DFT results

Compound; Space group; Case; measured; Functional; Remark; Volume [Å³ per atom]
tetragonal BaCaZr2O6; P4/mmm; -; -; DFT-PBE; -; 14.7
Al2In2BiAs2Sb; Pmm2; -; -; DFT (r2SCAN); -; 29.4
orthorhombic HfTe5; Cmcm; +2% biaxial strain in the (010) plane; unstrained HfTe5 (Cmcm): volume 32.95 Å³/atom (diffraction); PBE+D3(BJ); -; 32.8
orthorhombic SrHfBi2Sb2; Aem2; -; -; PET-MAD-S 1.6 (machine-learned potential); -; 30.1
orthorhombic Eu2In2O5; Pbam; -; -; PBE+U; -; 15.9
trigonal CsSbP2O8; P-3; +0.8% uniaxial strain along [0001]; unstrained CsSbP2O8 (P-3): volume 15.50 Å³/atom (293 K, diffraction); optB88-vdW; -; 15.8
Hf3SnO8; P-4m2; -; -; DFT-PBEsol; -; 11.0
orthorhombic PtNiGeSi; Pmn2_1; +2% uniaxial strain along [010]; -; SevenNet-0 (machine-learned potential); -; 14.5
tetragonal SnS2; I-42d; -; -; SevenNet-l3i5+D3(BJ) (machine-learned potential); -; 26.9
LaBi; Fm-3m; -; -; DFT-PBEsol; -; 35.3
orthorhombic Hg5S2Se2Te; Imm2; -; -; SevenNet-l3i5 (machine-learned potential); -; 30.3
trigonal MgZn3S2Se2; P3m1; +3% uniaxial strain along [1-100]; -; SevenNet-0 (machine-learned potential); -; 23.0
orthorhombic InSbPAs; Pmm2; +0.75% biaxial strain in the (010) plane; -; DFT-PBE; -; 24.8
orthorhombic GaAlAsSb; Pmm2; -; -; DFT-PBEsol; -; 25.7
tetragonal NbNi2Zn; P4/mmm; -; -; DFT-PBEsol; -; 12.6
cubic Fe7Pd; Im-3m; -; -; LAK; doubtful; 13.1
tetragonal RuCo2NiSi8; P4/mmm; at 2 GPa; -; SevenNet-l3i5 (machine-learned potential); -; 13.3
monoclinic Al8P7As; Cm; +2% biaxial strain in the (010) plane; -; GFN1-xTB (tight binding); -; 23.4
trigonal SrCd2P2; P-3m1; at 6 GPa; -; DFT-PBEsol; -; 21.4
cubic Sn3N4; I-43d; -; -; DFT-PBE; -; 15.3
orthorhombic GeTiSe4; Cmmm; -; -; SevenNet-0 (machine-learned potential); -; 24.1
monoclinic TaVF; Cm; +2% biaxial strain in the (001) plane; -; DFT (LDA); -; 13.2
hexagonal Y3TiO6; P-62m; -1% biaxial strain in the (0001) plane; -; DFT-PBEsol; -; 16.6
BiRu2AsO6; R3; at 6 GPa; -; DFT-PBEsol; -; 11.1
tetragonal KMgAs; P4/nmm; -1.5% biaxial strain in the (100) plane; -; PET-OMAD-S (machine-learned potential); -; 25.7
zinc blende SiGe; F-43m; -; -; optB88-vdW; -; 21.9
orthorhombic Ba2Ni3As2P2; Ibam; -; -; DFT-PBE; -; 20.1
trigonal NbTi2S6; P-3m1; at 3 GPa; -; r²SCAN+rVV10; -; 18.1
AgCu3As4S4; Pm; -1% biaxial strain in the (001) plane; -; DFT-PBEsol; -; 19.6
TiTaSi4; C2/m; -; -; rSCAN; -; 14.6
trigonal WMoSSe3; P3m1; -1.6% uniaxial strain along [11-20]; -; PBE+D3(BJ); -; 19.0
TiReS3Se; P3m1; -; -; PBE+D3(BJ); -; 18.2